Computed values

compound; symmetry; method; cell volume per atom [Å³/atom]; observed
nickel monosilicide; P4/mmm, #123; DFT (r2SCAN); 10.9; NiSi (Pnma): volume = 12.15 Å³/atom (diffraction)